Sc3Hf2TiN6 in C2/m by r2SCAN meta-GGA => shear modulus 185 GPa, modulus of elasticity 443 GPa, Poisson's ratio 0.20, ρ 7.76 g/cm^3, bulk modulus (K) 244 GPa, universal anisotropy index (5G_V/G_R + K_V/K_R − 6) 0.01
Ti8Cu3Zn in P4/mmm by r2SCAN meta-GGA => D(E_F) 0.51 per eV per atom
elpasolite Cs2NaYbCl6 by HSE06 hybrid DFT => theoretical electronic band gap 3.69 eV; vs experiment: Cs2NaYbCl6 (Fm-3m): optical gap 4.12 eV (nanostructure, UV-vis absorption)
Y6Bi2SbSe3 in C2/m by r2SCAN+rVV10 => real part of the dielectric function at 633 nm 5.4, ε_2 at 633 nm 6.6
Mg2CoZn3 in R-3m by r2SCAN meta-GGA => first-neighbor distance r(Co–Zn) 2.51 Å, first-neighbor distance r(Mg–Zn) 2.90 Å
ScZr2Cu in I4/mmm by r2SCAN meta-GGA => L* (CIELAB colour) 79, a* coordinate in CIELAB color space 3, CIE b* 0.00, C* value in CIELAB color space 3
Hf3NbRh2 in P4/mmm by r2SCAN meta-GGA => mean atomic volume 18.0 Å³ per atom
distorted perovskite SrHfS3 by r2SCAN meta-GGA => EFG tensor eigenvalue V_zz for Sr 1.77 ×10²¹ V/m², asymmetry parameter of the electric field gradient at Sr 0.29, magnitude of C_Q(Sr) 13.0 MHz, highest ν_NQR(Sr) 2.16 MHz, EFG tensor eigenvalue V_zz for Hf -11.0 ×10²¹ V/m², asymmetry parameter of the electric field gradient at Hf 0.74
Ba2RuNbO6 in Fm-3m by r2SCAN meta-GGA => average Bader charge of Ba 1.58 e, average Bader charge of Ru 1.60 e, average Bader charge of Nb 2.72 e, average Bader charge of O -1.25 e
Au14GaSb in Amm2 by r2SCAN meta-GGA => 5d-projected electron count per Au site in the occupied bands 9.7, band center ε_5d − E_F of occupied Au states -4.38 eV, 4s-projected electron count per Ga site in the occupied bands 1.5, band center ε_4s − E_F of occupied Ga states -6.30 eV, 4p-projected electron count per Ga site in the occupied bands 2.3, band center ε_4p − E_F of occupied Ga states -4.25 eV
SnO2 in I4/m by r2SCAN meta-GGA => band gap pressure coefficient 76.5 meV/GPa, theoretical bandgap volume deformation potential α_V -7.99 eV, theoretical volume deformation potential of the minimum direct band gap -6.90 eV, bulk modulus (K) 105 GPa; vs experiment: SnO2 (P42/mnm): bulk modulus 212.3 GPa (single crystal, 298 K, ultrasonic pulse superposition)
NdAlH6 in R-3m by HSE06 hybrid DFT (remark: 4f levels left out) => theoretical smallest direct gap 3.78 eV
YRhGa in Pnma by r2SCAN meta-GGA => maximum ρλ over the transport axes 50.8 ×10⁻¹⁶ Ω m²
ordered In0.75Al0.25 in P4/mmm by r2SCAN meta-GGA => average interband dielectric loss factor ε″ over the 800–2500 nm band 83
PbBiF7 in P21 by r2SCAN meta-GGA => EFG tensor eigenvalue V_zz for Pb 5.44 ×10²¹ V/m², asymmetry parameter of the electric field gradient at Pb 0.46, EFG tensor eigenvalue V_zz for Bi 10.5 ×10²¹ V/m², asymmetry parameter of the electric field gradient at Bi 0.69, magnitude of C_Q(Bi) 107 MHz, highest ν_NQR(Bi) 17.2 MHz
K2Y(CO3)(PO4) in P21/m by r2SCAN meta-GGA => effective mass of electrons at an angle of 5° to the normal of the (100) plane 0.57 m_0, effective electron mass m*_e (⊥ to that direction) 0.64 m_0